First-principles data

compound  space group  system  method  result  measured
ordered CdSe₀.₅Te₀.₅  P3m1  -  PBEsol  volume 31.1 Å³ per atom  -
Cu2O  Pn-3m  -  PBEsol  lattice parameter along the a axis 4.224 angstrom; theoretical density 6.306 g/cm³; ⟨dNN⟩ 1.829 angstrom; min. internuclear distance 1.829 angstrom  a = 4.27 Å, density = 6.14 g/cm³ (cuprite, from specific gravity)
ThZn₄  I4/mmm  neutral zinc monovacancy (5-fold site), biaxial ε∥ = -1.5% on (001), 25 atoms/cell  PBEsol  D(E) averaged from about 0.4 eV below to about 0.4 eV above EF 0.670 states/eV per atom  -
GaAl2InO6  Pm  -  PBE  electron effective mass m* 0.29 m_e  -
Ge₅Si  P3m1  (112̄0) surface, hydrogen-terminated film, 6.0 Å thick  PBE  centre-to-centre vertical distance between the film's highest and lowest atoms other than hydrogen 3.995 angstrom; d_min (non-H atoms only) 2.412 angstrom  -
LiScS₂  P6̄m2  (112̄0) surface, 17.4 Å thick  HSE03  calculated lowest direct bandgap 2.046 eV  -
alpha-thallium  -  (0001) surface, 11.1 Å thick  PBEsol  D(E) averaged from about 0.2 eV below to about 0.2 eV above EF 0.468 states/eV per atom  -
wolframite indium tantalate  P2/c  (010) surface, 11.6 Å thick  PBEsol  surface energy 0.87 J/m^2  -
ordered GaTe₀.₅Se₀.₅  R3m  sheet, layer count 2  r2SCAN+D3(BJ)  calculated band gap 1.31 eV  GaTe0.5Se0.5 (alloy, monoclinic, C2/m): band gap = 1.8 eV (nanostructure, photoluminescence)
tungsten sulfoselenide (WSeS)  C2/m  sheet, layer count 3  MACE-MPA-0+D3(BJ) (machine-learned potential)  cleavage energy 0.53 J/m^2  -
V₂CB  -  (110) film, roughly 8 Å in thickness, a {100} face of the cubic parent, outermost vanadium substituted with chromium  LDA  vacuum work function 5.12 eV  -
NbMnGe  P6̄2m  -  MACE-MPA-0 (machine-learned potential)  volume 15.0 Å³ per atom  volume = 14.94 Å³/atom (diffraction)
ordered YAl₀.₅Ga₁.₅N₃  P1  -  PBEsol  average nearest-neighbor distance around Ga (CN = 4) 1.951 angstrom  -
marcasite iron ditelluride  -  (010) surface, 6.1 Å thick  PET-OMat-S (machine-learned potential)  surface energy 0.63 J/m^2  -
W₂MoC₃  P6̄m2  neutral carbon monovacancy (next to 3 Mo and 3 W), 24 atoms per supercell  r2SCAN  D(E) averaged from about 0.4 eV below to about 0.4 eV above EF 0.281 states/eV per atom  -
WMo  Cmmm  (010) surface, 6.7 Å film  PET-MAD-S 1.6 (machine-learned potential)  surface energy 3.27 J/m^2  -